Calculated properties

formula & symmetry & case & functional & remark & result & experiment \\
\hline
Mn5Si3 & P63/mcm & (0001) biaxial strain, ε = +0.5% & PET-MAD-S 1.6 (machine-learned potential) & - & average volume per atom 11.0 Å³ per atom & unstrained Mn5Si3 (P63/mcm): volume 12.44 Å³/atom (diffraction) \\
Sr2HfMoO6 & Fm-3m & - & AM05 & - & calculated band gap Eg 0.00 eV & - \\
CuFePb & P4/nmm & - & HSE06 & - & calculated band gap Eg 0.00 eV & - \\
HfZrSnSe6 & P312 & - & TM & doubtful: it includes the strain energy of another functional's geometry & ΔHf -1.02 eV/atom & - \\
RbBrCl2 & R-3m & biaxially strained by +2% in the (0001) plane, cell otherwise fixed & RS-DDH & - & calculated band gap Eg 5.10 eV & - \\
Ba4Zn2Al & R-3m & - & HSE06 & - & C33 28.44 GPa; C44 10.66 GPa; Poisson's ratio (Hill) 0.222; isotropic aggregate VP 2.638 km s⁻¹; transverse sound velocity vt of the polycrystalline aggregate 1.578 km s⁻¹; ΘD (elastic) 151.5 K & - \\
W2MoCo & R-3m & - & PBEsol & without LO-TO splitting & highest phonon wavenumber at q = 0 (without LO–TO splitting) 244 1/cm & - \\
NbTa4PtAl2 & Pm & - & mBEEF & - & average volume per atom 16.3 Å³ per atom & - \\
MnPdSeS3 & Cm & - & LDA & - & magnetic moment per atom 0.41 μB per atom & - \\
VSi2C3 & Cmc21 & Cmc21 configuration, 56% heteroatomic pairs & PBEsol & - & magnetic moment per atom 0.16 μB per atom & - \\
Mg2GdAu & I4/mmm & - & PBEsol & - & ΔHf -0.32 eV/atom & - \\
MgGa2SiAs4 & Aem2 & - & PBEsol & - & average volume per atom 23.1 Å³ per atom & - \\
Sc5RhAu4 & P4/mmm & - & PBEsol & - & average DOS within approximately ±0.2 eV of the Fermi level 0.734 states/eV per atom & - \\
Ir4Sb4TeS3 & R3 & - & LDA & - & CBM effective mass 0.57 mₑ & - \\
Ti4VIn3 & I4/mmm & - & r2SCAN & - & average volume per atom 17.9 Å³ per atom & - \\
ScTiCu4Ga2 & P4/mmm & - & LDA & - & average volume per atom 13.7 Å³ per atom & - \\
Sc2NiB4 & Ibam & - & r2SCAN & - & average volume per atom 12.8 Å³ per atom & - \\
ScPt6Ag & P4/mmm & - & HSE06 & - & C33 288.8 GPa; C44 85.29 GPa; Poisson's ratio (Hill) 0.350; isotropic aggregate VP 4.213 km s⁻¹; transverse sound velocity vt of the polycrystalline aggregate 2.025 km s⁻¹; ΘD (elastic) 271.3 K & - \\
Sr3SnSe & Pm-3m & - & PET-MAD-S 1.6 (machine-learned potential) & - & isotropic shear modulus μ (Hill approximation) 20.60 GPa; modulus of elasticity (Hill average) 52.11 GPa; C11 92.38 GPa; C12 9.17 GPa; C44 12.33 GPa; Poisson's ratio (Hill) 0.265 & - \\
CdHg2ZnTe4 & I-4 & (001) biaxial strain, ε = -1.6% & PBEsol & - & average volume per atom 32.3 Å³ per atom & - \\
Mn2N (dimanganese nitride) & P-31m & UUD spin structure & mBEEF & - & highest spin moment of any atom 2.848 μ_B & Mn2N (ξ-Fe2N type, Pbcn): ordered moment 1.4 μB (for Mn, 230 K, neutron diffraction) \\
PdIr6Sn4 & P3m1 & - & PET-OMat-S (machine-learned potential) & - & lowest zone-centre optic mode frequency (negative when imaginary) 22.07 1/cm & - \\
Ti3Al4 & I4/mmm & - & AM05 & - & ΔHf -0.21 eV/atom & - \\
LiScZr2O6 & R3 & - & GW (G₀W₀@PBEsol) & - & calculated band gap Eg 6.34 eV & - \\
CsOsBr6 & R-3m & - & N12-SX & - & calculated band gap Eg 1.31 eV & - \\
PdIn & Cmcm & - & r2SCAN & - & average volume per atom 20.3 Å³ per atom & - \\
CI3F & Pnma & at 1.5 GPa & HSE06+D3(BJ) & doubtful & CBM effective mass 1.57 mₑ & - \\
Ge2Ga2S5 & P-3m1 & biaxially strained by -3.6% in the (0001) plane, cell otherwise fixed & N12-SX & - & calculated band gap Eg 0.00 eV & - \\
LaZnP & P63/mmc & - & PBEsol & without LO-TO splitting & highest phonon wavenumber at q = 0 (without LO–TO splitting) 338 1/cm & - \\
Pb3SSe2 & P-3m1 & (0001) biaxial strain, ε = -1.5% & LDA & - & average volume per atom 25.8 Å³ per atom & - \\
AlCo2Cu5 & C2/m & - & PET-OMat-S (machine-learned potential) & - & average volume per atom 11.7 Å³ per atom & - \\
In2Si2O7 (indium pyrosilicate) & P21/m & - & r²SCAN+D4 & - & calculated direct gap Eg,dir 3.277 eV & - \\